compound, theory, result, measured
indium antimonide (InSb), r2SCANh, compression modulus 46 GPa, bulk modulus 47 GPa (zincblende)
alpha-strontium metasilicate, r²SCAN, volume per atom 15 Å³ per atom, "volume 14.92 Å³/atom (293 K, diffraction)"